DFT results

AlBAs₂ [Cm], Hg_B center (site 3 of 3), 1/8 substitution
functional: r2SCAN
calculated widest gap near the Fermi level: 0.447 eV
calculated gap between filled and empty levels: 0.000 eV

Zn₈STe₇ [R3m], neutral V_Zn center (site 5 of 8), supercell of 48 atoms
functional: HSE06
remark: doubtful: the run may have ended in a false, metastable or unconverged electronic or spin state
calculated widest gap near the Fermi level: 0.800 eV
calculated gap between filled and empty levels: 0.000 eV

GaInSe₃ [Cc]
functional: AK13
calculated widest gap near the Fermi level: 2.002 eV
calculated gap between filled and empty levels: 2.002 eV

Pm₂O₃ [P3̄m1], neutral V_O center (4-fold site), supercell of 30 atoms
functional: HSE06
remark: 4f levels left out
calculated widest gap near the Fermi level: 3.459 eV
calculated gap between filled and empty levels: 1.528 eV

InS [Pnnm], Te_In center, 6.25% Te substitution
functional: HSE06
calculated widest gap near the Fermi level: 1.535 eV
calculated gap between filled and empty levels: 0.000 eV
observed: undoped InS (Pnnm): band gap 1.9 eV (single crystal, 300 K, optical measurements)

pyrite-type ZnO₂, Fe_Zn center, 25% Fe substitution
functional: PBEsol
calculated widest gap near the Fermi level: 0.770 eV
calculated gap between filled and empty levels: 0.000 eV
observed: ZnO2 (Pa-3): band gap 4.6 eV (nanostructure, optical absorption)

Bi₂Sr₃Se₆ [R3̄m]
functional: rVV10
calculated widest gap near the Fermi level: 0.574 eV
calculated gap between filled and empty levels: 0.574 eV

GaIn₅As₅Sb [Cm]
functional: HSE06
calculated widest gap near the Fermi level: 0.391 eV
calculated gap between filled and empty levels: 0.391 eV

Ga3Al5As8 [Pmm2]
functional: HSE06
calculated widest gap near the Fermi level: 2.038 eV
calculated gap between filled and empty levels: 2.038 eV

stannite SnCdCu₂S₄, P_Sn center, 1/4 substitution
functional: HSE06
calculated widest gap near the Fermi level: 0.819 eV
calculated gap between filled and empty levels: 0.000 eV
observed: undoped SnCdCu2S4 (tetragonal, I-42m): band gap 1.39 eV

RbBr₄ [P1], Ba_Rb center (9-fold site), 1/6 substitution
functional: r2SCAN
calculated widest gap near the Fermi level: 0.980 eV
calculated gap between filled and empty levels: 0.464 eV

HgCdSSe [Cm]
functional: SOGGA11-X
calculated widest gap near the Fermi level: 2.474 eV
calculated gap between filled and empty levels: 2.474 eV